Simulation summary

orthorhombic In3AlP2As2 (Fmm2, no. 42) | SevenNet-0 (machine-learned potential) | volume: 26.2 Å³/atom
monoclinic Sc8FeCu2 (C2/m, no. 12) | HSE06 | density of states within about 0.4 eV of the Fermi level: 0.418 states/eV per atom
monoclinic Sr4RhPt (C2/c, no. 15) | r²SCAN | shortest distance between two atoms: 3.036 Å
SrCaAg4Al4 (Imma) | r²SCAN | formation energy: -0.25 eV/atom
Cd4HgTe5 (I-4m2) | HSE12s | computed band gap: 1.20 eV [measured: Cd4HgTe5 (alloy, F-43m): band gap 1.05 eV (300 K, optical transmission)]
tetragonal Co2Ni3 (I4/mmm, no. 139) | GGA-PBEsol (remark: doubtful: it relaxed to a cell whose proportions differ from the given one's by over 8%) | bulk modulus: 236 GPa
cubic CaAgZn4 (F-43m, no. 216), Sc(Ca) defect, 1-in-4 replacement | PET-OMat-S (machine-learned potential) | substitution energy: -0.03 eV
CdSn2O2Br2 (C2/m) | rVV10 | volume: 23.1 Å³/atom
orthorhombic Sr4PtPd5P6 (Immm, no. 71), neutral P(i) defect, 32-atom simulation cell | GGA-PBEsol | density of states within about 0.4 eV of the Fermi level: 0.380 states/eV per atom
Zr3Ni4Ge2Si2 (C2/m), neutral Ni-on-Ge antisite, 33-atom cell | GGA-PBEsol (remark: doubtful: it relaxed to a cell whose proportions differ from the given one's by over 8%) | density of states within about 0.4 eV of the Fermi level: 0.515 states/eV per atom
monoclinic Ba2Ag2Cu2SeS3 (Cm, no. 8) | r²SCAN (remark: doubtful: the cell and its end members may not have kept one structure) | energy of mixing from BaAgCuSe2 and BaAgCuS2 in the Cmme structure: 0.941 meV/atom
LaNiO3 (R-3c), H substituting for O, 1 in 24 | PBEsol+DMFT (remark: doubtful: the cells may differ in a second way, such as a distortion that only some of them made, so their differences needn't come from the stated change) | largest lasting moment of a d shell in the paramagnet: 1.203 μB | largest instantaneous moment of a d shell: 1.562 μB
monoclinic ZnCd3Si4As8 (C2, no. 5) | r²SCAN | volume: 23.3 Å³/atom
orthorhombic CaCr2B6 (Immm, no. 71), neutral Ca(Cr) defect, 27-atom supercell, elemental reference states | r2SCAN+rVV10 (remark: doubtful: it includes the strain energy of another functional's geometry) | formation energy: 5.29 eV
triclinic La3Ag3In (P-1, no. 2), neutral B(i) defect, 28-atom supercell, elemental reference states | SG4 (remark: doubtful: it includes the strain energy of another functional's geometry) | formation energy: 0.52 eV
monoclinic Sr3Au4Cu2 (001) (C2/m, no. 12), film thickness 8.4 Å | r2SCAN+D3(BJ)-ATM+SOC | work function: 3.17 eV
Ca2RhPdSn4 (Amm2), Ag substituting for Rh, 1 in 4 | GGA-PBEsol | density of states within about 0.4 eV of the Fermi level: 0.379 states/eV per atom
tetragonal NbWMo3 (110) (I4mm, no. 107), film thickness 8.9 Å | HSE06 (remark: doubtful: it includes the strain energy of another functional's geometry) | surface energy: 3.25 J/m2
CaMg2PBi (P3m1), (11-20) surface, 4.5 Å film | r²SCAN | computed band gap: 1.63 eV
orthorhombic W3CrB4 (100) (Imm2, no. 44), film thickness 4.6 Å | GGA-PBEsol | work function: 4.66 eV
monoclinic V9Ir (010) (C2/m, no. 12), film thickness 4.2 Å | r²SCAN | surface energy: 2.88 J/m2
orthorhombic Nb8Cu (Fmmm, no. 69) | GFN1-xTB (tight binding) | volume: 18.5 Å³/atom
orthorhombic PuPt2Si2 (Cmme, no. 67), Al(Si) defect (4-fold site), 1-in-12 replacement | PET-OMat-S (machine-learned potential) (remark: not the ground state) | substitution energy: -0.21 eV
monoclinic MgZn3W4O16 (C2, no. 5) | PET-OMAD-S (machine-learned potential) | bulk modulus: 150 GPa